Calculated properties

formula	space group	case	expt.	functional	result
Hg2ReO4(OH)	P-1	-	-	r²SCAN+rVV10	enthalpy of formation -1.19 eV per atom
NaAgMnTe2	Fdd2	-	-	r2SCAN meta-GGA	largest atomic magnetic moment 4.33 Bohr magnetons; saturation magnetization 0.00 T; lowest energy among non-FM spin configurations, referenced to FM -70 meV per magnetic atom
Li2CuP	P6_3/mmc	-	-	r2SCAN meta-GGA	enthalpy of formation -0.64 eV per atom
K2W4O13	Fmm2	-	-	the learned potential PET-MAD, at its own relaxed structure and not DFT's	volume after relaxation with a machine learning potential 12.97 Å3/atom; formation energy from a machine learning potential at its own optimized geometries -2.305 eV per atom; ΔE_MLIP vs. competing phases (all phases MLIP-relaxed) 70 meV atom⁻¹
BiTaO3S	Cmcm	-	-	HSE06 hybrid DFT	calculated band gap 1.33 eV
SrCaPb	P4/nmm	-	-	r2SCAN meta-GGA	theoretical density 4.66 g/cm^3; energy relative to competing phases 75 meV atom⁻¹; E_coh 2.92 eV per atom
Ti3Se4	P6_3/m	-	-	PBEsol+DMFT at 600 K with a fixed double counting	smaller of the magnetic-ion shares of the valence and conduction band edge states in DMFT, taken as 0 when no gap exists or a wide band sets it 0.0 %
Rb2LiYF6	Fm-3m	-	-	HSE06 hybrid DFT	enthalpy of formation -3.46 eV per atom
NaSbSe2	C2/c	-	NaSbSe2 (Fm-3m): band gap 1.3 eV (298 K, approximate)	HSE06 hybrid DFT	calculated min. direct gap 0.90 eV
NaMn2SbSe	I4mm	-	-	r2SCAN meta-GGA	calculated min. direct gap 1.06 eV
Ba(NH2)2	I4_1/amd	-	Ba(NH2)2 (Cc): formation enthalpy -78.9 kcal/mol, or -0.489 eV/atom (298 K)	r2SCAN meta-GGA	enthalpy of formation -0.60 eV per atom
BaBe2N2	I4/mcm	-	-	r2SCAN meta-GGA	theoretical density 4.53 g/cm^3; energy relative to competing phases -109 meV atom⁻¹; E_coh 4.99 eV per atom
orthorhombic Ba2SiO4	Pnma	-	-	G0W0 from r²SCAN (with r²SCAN's spin-orbit coupling added)	calculated minimum direct band gap (G0W0+SOC) 7.47 eV; calculated difference between the direct and fundamental band gaps (G0W0+SOC) 0.00 eV
Li2Mg8Sn5	Imm2	-	-	GGA-PBE	calculated band gap 0.00 eV
Sr2PCl	R-3m	-	-	r2SCAN meta-GGA	net magnetic moment μ 0.00 Bohr magnetons per atom
ScSn2NbO6	R3m	-	-	GGA-PBEsol	net magnetic moment μ 0.00 Bohr magnetons per atom
ordered Zr0.5Ti0.5O2	C2/m	-	Zr0.5Ti0.5O2 (alloy, Pbcn): band gap 3.65 eV (diffuse reflectance at room temperature); Zr0.5Ti0.5O2 (orthorhombic, Pbcn): density 5.15 g/cm³ (theoretical density from unit cell)	HSE06 hybrid DFT	calculated min. direct gap 5.19 eV; theoretical density 4.25 g/cm^3; energy relative to competing phases 28 meV atom⁻¹
Li3Mn2O5	P-1	-	-	r²SCAN+U	net magnetic moment μ 0.00 Bohr magnetons per atom
Ta4Pt5Sn5	I-4	-	-	GGA-PBE	cell volume per atom 21.9 Å3/atom
MnI2	Ibam	-	MnI2 (P-3m1): band gap 4.4 eV (film, 1 layer, scanning tunnelling microscopy and spectroscopy), density 5 g/cm³	HSE06+D3	calculated min. direct gap 4.10 eV; theoretical density 4.61 g/cm^3
Cs3Pb2F11	I4/mmm	-	-	r2SCAN meta-GGA	net magnetic moment μ 0.00 Bohr magnetons per atom
Cs2PdP2	Cmcm	-	-	r2SCAN meta-GGA	cell volume per atom 32.2 Å3/atom
I2O5	P2_1	-	I2O5 (P21/c): density 5.08 g/cm³	r²SCAN+D4	theoretical density 4.82 g/cm^3
In3(PO4)2	I-43d	-	-	r2SCAN meta-GGA	net magnetic moment μ 0.00 Bohr magnetons per atom
Mn2In2O7	Fd-3m	-	-	r²SCAN+U	theoretical density 6.50 g/cm^3; energy relative to competing phases -26 meV atom⁻¹
spinel CaCr2O4	-	u: 5.6, double counting: following, kelvin: 600	-	PBEsol+DMFT at 600 K with U = 5.6 eV, paramagnetic	calculated paramagnetic-phase band gap from dynamical mean-field theory 3.1 eV; largest PM-state long-lived site magnetic moment along one axis calculated with DMFT 2.9 Bohr magnetons; largest equal-time local moment along one axis in DMFT 3.08 Bohr magnetons
PtIBr	Pc	-	-	r²SCAN+rVV10	theoretical density 7.85 g/cm^3; energy relative to competing phases 47 meV atom⁻¹; E_coh 3.21 eV per atom
cubic K2TeBr6	Fm-3m	-	K2TeBr6 (P21/c): optical gap 2.17 eV (optical)	DD-r²SCANH with spin-orbit coupling	calculated band gap 3.01 eV
LaB6	Pm-3m	-	formation enthalpy -400 kJ/mol (cubic hexaboride)	r2SCAN meta-GGA	enthalpy of formation -0.63 eV per atom
LiCuS	P6_3mc	-	-	r2SCAN meta-GGA	enthalpy of formation -0.81 eV per atom
NiPdS2	P-4m2	-	-	r2SCAN meta-GGA	enthalpy of formation -0.44 eV per atom
PbSn2IF5	Cm	-	-	optB86b-vdW	theoretical density 6.15 g/cm^3; energy relative to competing phases 3 meV atom⁻¹